PBE+U gives Eu2Ni5C3 [#127] a net magnetic moment of 1.4 μB/atom.
PBE+D3(BJ) gives BiSe [P21/c] a density of 8.076 g/cm³, a mean distance to the nearest neighbour of 2.762 Å, a lattice constant a of 5.855 Å, a lattice constant b of 6.869 Å, a lattice constant c of 8.296 Å and a β of the conventional cell of 134.8 °. In experiments on BiSe (P-3m1), the density is 7.98 g/cm³.
PET-OMAD-S (machine-learned potential) predicts that Ga4Al4P7As [#156] ([0001] axis strained uniaxially by +1%) has a volume of 21 Å³/atom.
DFT-PBEsol gives MnFe7B4 [Cmm2] a lattice constant a of 4.134 Å, a lattice constant b of 7.083 Å, a lattice constant c of 7.044 Å, a density of 7.875 g/cm³, a mean distance to the nearest neighbour of 2.111 Å and a shortest distance from Mn to its first shell of neighbours of 2.140 Å.
DFT-r2SCAN predicts that In2NP [P3m1] (-0.8% biaxial strain in the (10-10) plane) has a density of states within about 0.2 eV of the Fermi level of 0.090 states/eV per atom, an energy relative to the unstrained cell of 1.306 meV/atom and a mean in-plane stress, positive in tension of -1.242 GPa.
WC predicts that a freestanding sheet of ordered W0.5Mo0.5S2 (uniaxial strain of +1.5% in the sheet plane, transverse to the shortest primitive vector, no Poisson relaxation) has a theoretical band gap of 0.0 eV.
DFT-PBE predicts that a freestanding sheet of MoSTe (-2% uniaxial strain along the shortest lattice vector) (remark: doubtful) has a mean electron effective mass of 0.66 m_e.
DFT-PBE gives B4 MgO a volume of 13 Å³/atom. Measurements on MgO (Fm-3m) find a volume of 9.34 Å³/atom (300 K, diffraction).
DFT-PBEsol predicts that NbFeBi [#216] (using the NbFeSb cell parameters) has a largest spin moment on one atom of 0.000 μB, a Poisson's ratio (Hill average) of 0.342, a longitudinal speed of sound in a polycrystal of 5.206 km/s, a transverse speed of sound in a polycrystal of 2.552 km/s and an elastic Debye temperature of 331.9 K.
Stillinger-Weber (force field) gives HgZn5S5Te [P3m1] a lowest optical phonon at the zone centre (negative if imaginary) of 29.15 cm⁻¹.
DFT-PBEsol gives GeSi5C6 [#157] (using the SnSi5C6 cell parameters) a lowest optical phonon at the zone centre (negative if imaginary) of 219.7 cm⁻¹.
DFT-PBEsol gives MgCo6Ge6 [P6/mmm] a density of states within about 0.4 eV of the Fermi level of 0.561 states/eV per atom.
GW (G0W0 from PBE) predicts that ordered Hf0.5Ti0.5O2 [#119] ((001) biaxial strain, ε_∥ = +2.4%, ε_⊥ = 0) has a theoretical band gap of 3.8 eV. Experiment gives Hf0.5Ti0.5O2 (orthorhombic, Pbcn) an optical gap of 3.42 eV (nanostructure, nanocrystalline sputtered film, allowed indirect transition, optical transmission).
PET-OMat-S (machine-learned potential) predicts that LaO [#225] has a bulk modulus of 120 GPa.
PET-OMat-S (machine-learned potential) gives NiB [#221] (remark: without LO-TO splitting) a highest zone-center phonon frequency of 317 cm-1.
PW91 gives Ag2ZnPbS4 [#121] (remark: doubtful: it includes the strain energy of another functional's geometry) a formation energy of -0.3 eV/atom.